Simulation summary

GGA-PBE predicts that wurtzite lithium fluoride has a V/N of 10 Å^3/atom. When LiF (Fm-3m) is measured, the volume is 8.17 Å³/atom (diffraction). LDA (VWN) predicts that PbSe [I4/mmm] has a computed bandgap energy of 0.3 eV. In experiments on PbSe (cubic, Fm-3m), the band gap is 0.28 eV. PET-OMat-S (machine-learned potential) predicts that CoSi8W3 [Immm, orthorhombic] has a lowest zone-center optical phonon frequency (negative if imaginary) of -57.60 cm^-1. PBE0 predicts that ZrPtSe4 [P2/m] has a computed bandgap energy of 1.0 eV. GGA-PBEsol gives MoN2Nb [P-6m2, hexagonal] (at 5 GPa) a D(E) averaged from about 0.2 eV below to about 0.2 eV above EF of 0.380 states/eV per atom. MACE-MPA-0 (machine-learned potential) gives Ti4TaC5 [I4/mmm] (remark: without LO-TO splitting) a maximum zone-center phonon frequency (no LO-TO splitting) of 642 cm^-1. HSE06@PBE predicts that Ge3N8Si3 [Pm, monoclinic] (+2% equibiaxial strain in (100)) has a computed bandgap energy of 4.1 eV. SevenNet-l3i5 (machine-learned potential) gives cubic perovskite strontium manganite (remark: not the ground state) a V/N of 12 Å^3/atom. When SrMnO3 (P63/mmc) is measured, the volume is 11.64 Å³/atom (diffraction). vdW-DF2 gives AgLi3 [Fm-3m, cubic] a lowest zone-center optical phonon frequency (negative if imaginary) of 167.5 cm^-1. optB88-vdW gives B4NPSb2 [R3m, rhombohedral] a D(E) averaged from about 0.2 eV below to about 0.2 eV above EF of 0.098 states/eV per atom. GGA-PBE gives Al4GeSiS10 [Pmn21] (-0.8% biaxial strain in the (001) plane) a computed bandgap energy of 2.0 eV. GGA-PBE gives Pt3Ti [Pm-3m, cubic] (in the TiCo3 lattice) an average Fermi velocity of 3.487 10⁵ m/s.